| Formula | Symmetry | System | Theory | Result | lab value |
|---|---|---|---|---|---|
| MgV5O10 (magnesium vanadium oxide) | P-1 | neutral vacant O site | r2SCAN | total magnetic moment change ΔM upon vacancy formation 2 μB | - |
| MnFe8 | I4/mmm | neutral Fe vacancy, Fe-rich | r2SCAN | defect formation energy 1.73 eV | - |
| Ca7CdZr12O32 | Cm | - | r2SCAN | calculated density 4.48 g/cc; decomposition energy (negative if stable) 67 meV atom⁻¹; cohesive energy per atom 6.84 eV/atom | - |
| HfTi3 | P63/mmc | - | PBEsol | magnetization M 0.00 Bohr magnetons per atom | - |
| stillwellite-type BaBAsO5(11-20) surface | - | - | r2SCAN | surface energy per unit area 0.56 J/m^2 | - |
| baddeleyite (ZrO2) | - | - | r2SCAN | cell volume per atom 11.8 Å^3/atom | volume = 11.88 Å³/atom (diffraction) |
| V2Mo2O11 (vanadium molybdenum oxide) | Pnma | - | r2SCAN+U | calculated density 3.45 g/cc; decomposition energy (negative if stable) 19 meV atom⁻¹ | - |
| CdMgGe2As4 | I-4 | - | r2SCAN+rVV10 | calculated density 4.90 g/cc; decomposition energy (negative if stable) 6 meV atom⁻¹; cohesive energy per atom 3.18 eV/atom | - |